Within hybrid DFT (HSE06), PdPt6Ti (space group P4/mmm) (+2% biaxial strain in the (001) plane) (remark: without LO-TO splitting) is found to have an ω_max(Γ) of 192 cm^-1. Within DFT-PBEsol, AgInSn2 (space group Pmm2) (remark: without LO-TO splitting) is found to have an ω_max(Γ) of 110 cm^-1. Within r²SCAN+D3(BJ)-ATM+SOC, As2Br2Hg3 (space group P-1) is found to have a V/N of 30.1 Å³ per atom. Cl6RbSbZn (space group P312) was studied in hybrid DFT (HSE06), where its calculated Eg^dir equals 4.335 eV. WC-type MoP (+0.5% biaxial strain in the (0001) plane) was studied in optB88-vdW, where its ρλ figure of merit for basal-plane transport equals 12.98 10⁻¹⁶ Ω m², its ρλ product along [001] equals 9.212 10⁻¹⁶ Ω m², its strain energy equals 0.717 meV per atom and its direction-averaged in-plane stress σip (positive for tension) equals 1.801 GPa. Within hybrid DFT (HSE06), BeCdP4Si2 (space group I-4) is found to have a calculated Eg^dir of 2.081 eV and a reciprocal of the direction-averaged inverse hole effective mass of 0.322 m_0. Within PET-MAD-S 1.6 (machine-learned potential), Bi2In2Sn (space group C2/m) (+1% biaxial strain in the (100) plane) (remark: doubtful: it relaxed to a cell whose proportions differ from the given one's by over 8%; without LO-TO splitting) is found to have an ω_max(Γ) of 138 cm^-1. La10PN (space group P2/m) was studied in DFT-PBEsol, where its density of states within about 0.4 eV of the Fermi energy equals 1.309 states/eV per atom, its GH equals 15.02 GPa, its Young's modulus E in the Hill approximation equals 38.32 GPa, its Poisson's ratio (Hill) equals 0.276, its longitudinal acoustic velocity (polycrystalline average) equals 2.787 km/s and its vt (polycrystal) equals 1.551 km/s. MgCu2S2 (space group R-3m) was studied in DFT (r2SCAN), where its minimum optical phonon frequency ω_min at the Γ point (imaginary modes negative) equals 57.12 cm^-1. AuMoV2 (space group P4/mmm) was studied in HSEsol, where its stiffness matrix element C13 equals 169.3 GPa, its stiffness matrix element C33 equals 333.2 GPa, its stiffness matrix element C44 equals 70.37 GPa, its Poisson's ratio (Hill) equals 0.368, its longitudinal acoustic velocity (polycrystalline average) equals 5.291 km/s and its vt (polycrystal) equals 2.416 km/s. Within MACE-MPA-0 (machine-learned potential), Al3Ni6TaTi2 (space group Immm) is found to have a vt (polycrystal) of 2.624 km/s and a Debye characteristic temperature from elastic data of 374.8 K. Within GFN1-xTB (tight binding), Rh7Al (space group Fm-3m) is found to have a longitudinal acoustic velocity (polycrystalline average) of 5.334 km/s, a vt (polycrystal) of 3.042 km/s and a Debye characteristic temperature from elastic data of 422.7 K. Within DFT-PBEsol, AgPbBr3 (space group Pm) (+2.4% biaxial strain in the (001) plane, other dimensions held) is found to have a strain energy of 5.741 meV per atom and a direction-averaged in-plane stress σip (positive for tension) of 0.998 GPa. Within DFT (r2SCAN), MgSiO3 (space group Ibam) (remark: without LO-TO splitting) is found to have an ω_max(Γ) of 1122 cm^-1. Experiment gives MgSiO3 (R-3) a highest zone-centre phonon of 802 cm⁻¹ (powder, 293 K, Raman spectroscopy). Within HISS, Ag2FrRbTe2 (space group P-3m1) is found to have a stiffness matrix element C13 of 9.91 GPa, a stiffness matrix element C33 of 29.46 GPa, a stiffness matrix element C44 of 11.06 GPa, a Poisson's ratio (Hill) of 0.253, a longitudinal acoustic velocity (polycrystalline average) of 2.743 km/s and a vt (polycrystal) of 1.577 km/s. Within MS1, Nb2CSb (space group R-3m) is found to have a formation energy per atom of -0.42 eV/atom. Within DFT (r2SCAN), Sr3BrCl5 (space group Amm2) is found to have a density ρ of 3.516 g/cm³, a mean nearest-neighbor separation of 2.985 Å, a cell length a of 4.529 Å, a length of lattice vector b of 12.97 Å, a length of lattice vector c of 8.361 Å and an average distance from the Sr site to its 9 nearest neighbors of 3.179 Å. Within DFT-PBEsol, Ba2CaSb2Sc (space group P-4m2) is found to have a bulk modulus B0 of 32 GPa. Within OFR2, GeMg4Pd2Sn (space group P-6m2) is found to have a V/N of 18.5 Å³ per atom. AgAlSe8Tl4 (space group P-42m) (on the lattice of AgIn4AlSe8) was studied in SevenNet-l3i5 (machine-learned potential) (remark: without LO-TO splitting), where its ω_max(Γ) equals 337 cm^-1. zinc-blende GaSb (space group F-43m) was studied in sX-LDA, where its calculated Eg equals 0.41 eV. As measured, GaSb (F-43m) has a band gap of 0.7 eV (cubic, 300 K). Within DFT (r2SCAN), Cl6CrMg (space group R-3) is found to have a net magnetic moment μ of 0.25 μ_B/atom. AlAuS2 (space group R-3m) (+2% biaxial strain in the (0001) plane, other dimensions held) was studied in DFT-PBEsol, where its calculated Eg^dir equals 2.047 eV. Within MS-PBEl, MoCo2Al3 (space group P4/mmm) is found to have a V/N of 12.6 Å³ per atom.